First-principles data

Q: What does DFT (r2SCAN) give for TlPt5Si in No. 123?
A: The shear modulus μ is 60 GPa and the modulus of elasticity in tension is 165 GPa.

Task: estimate the DFT-PBEsol result for Ru2Bi2O7 pyrochlore.
Answer: bulk modulus B_0 193 GPa

Q: What does DFT (r2SCAN) give for Hg2CdSe3 in Cc?
A: The ΔH_f is -0.42 eV per atom.

Q: What does DFT (r2SCAN) give for Ti2Ga3Al in I-4m2?
A: The ΔH_f is -0.48 eV per atom.

Q: What does RPBE give for the (101) surface plane of Hf2Si in No. 140 (slab: large)?
A: The energy of hydrogen adsorption with the revised Perdew–Burke–Ernzerhof (RPBE) functional is -0.90 eV.

When Ni3S4 (Fd-3m) is measured, the volume is 15.10 Å³/atom (diffraction).
Task: estimate the r2SCAN+rVV10 result for spinel Ni3S4.
Answer: volume 14.7 Å3/atom

Q: What does an optimally tuned hybrid (PBE-based) give for Cu2Ga2Se3S in C2?
A: The SR exact-exchange weight from optimal tuning is 25.5 % and the mean-square spread of the Wannier orbital chosen for optimal tuning is 4.13 Å².

Q: What does r2SCAN+rVV10, against HSE06's band edges give for an Al atom occupying a C lattice site (AlC) in C6O2F4 in No. 14?
A: The ionization energy of the deepest defect level, measured from the nearer band edge is 1.12 eV.

Task: estimate the DFT (r2SCAN) result for Sr2PbAs2O8 in No. 166.
Answer: volume 14.0 Å3/atom

Task: estimate the r2SCAN+rVV10 result for NbInS2 in No. 187.
Answer: ΔH_f -1.06 eV per atom

Q: What does band alignment (HSE06, as a correction to r2SCAN) give for the (100) surface plane of normal spinel Al2MgO4?
A: The HSE06 conduction band offset relative to GaN is 3.00 eV, the HSE06 hole injection barrier from GaN is 1.01 eV and the limiting band-offset barrier for carriers from GaN at the most stable face (HSE06) is 1.01 eV.

Q: What does r2SCAN+rVV10 give for C6O3N6 in No. 176?
A: The bulk modulus B_0 is 9 GPa.